Calculated properties

According to r²SCAN, D03 Fe3Al (+3.6% equibiaxial strain in (111), other strain components zero) has a lowest optical phonon at the zone centre (negative if imaginary) of 166.0 cm⁻¹.

At the r²SCAN level, tetragonal intermetallic TiCu4Al3 (I4/mmm, No. 139) (remark: without LO-TO splitting) shows a highest zone-center phonon frequency of 337 cm⁻¹.

At the PBEsol level, tetragonal Ga2AlBN4 (P-42m, No. 111) shows a bulk modulus of 226 GPa.

At the PBEsol level, Ba5Ta4O15 (P-3m1) (+1% biaxial strain in the (0001) plane) shows a static dielectric constant of 48. Experimentally, unstrained Ba5Ta4O15 (P-3m1) has a static permittivity of 30.2 (powder, microwave dielectric resonator).